First-principles data

According to r²SCAN, Fe9Co2 in C2/m, monoclinic has an atomic volume of 11.6 Å^3/atom.

At the r²SCAN level, scheelite-type lithium scandium tetrafluoride shows an atomic volume of 10.3 Å^3/atom.

At the r²SCAN level, FeNi4 in P4/mmm, tetragonal shows an atomic volume of 10.8 Å^3/atom.

At the r²SCAN level, ThPb in Fm-3m, cubic shows an atomic volume of 34.0 Å^3/atom. In the lab, ThPb (I41/amd) shows a volume of 29.15 Å³/atom (diffraction).

According to r²SCAN, NiRh2S4 in C2/m has an atomic volume of 16.2 Å^3/atom.

According to r2SCAN+rVV10, calcite-type indium borate has an atomic volume of 10.4 Å^3/atom. Measurements on it find a volume of 10.36 Å³/atom (296 K, diffraction).

According to r2SCAN+rVV10, Ga2AlPSe3 in Cm, monoclinic has an atomic volume of 23.2 Å^3/atom.

According to r²SCAN, Mn3Ga4Ge2 in C2, monoclinic has an atomic volume of 15.1 Å^3/atom.

At the r²SCAN level, alpha-Ga4GeO8 in C2/m shows an atomic volume of 10.8 Å^3/atom. As measured, Ga4GeO8 (C2/m) has a volume of 10.84 Å³/atom (diffraction).

At the r²SCAN level, Li6O(AsO4)Cl in F-43m, cubic shows an atomic volume of 11.3 Å^3/atom.

According to r²SCAN, BaMg3TiN4 in Cm has an atomic volume of 13.9 Å^3/atom.

According to r²SCAN, C15b ZrCu5 has an atomic volume of 13.2 Å^3/atom.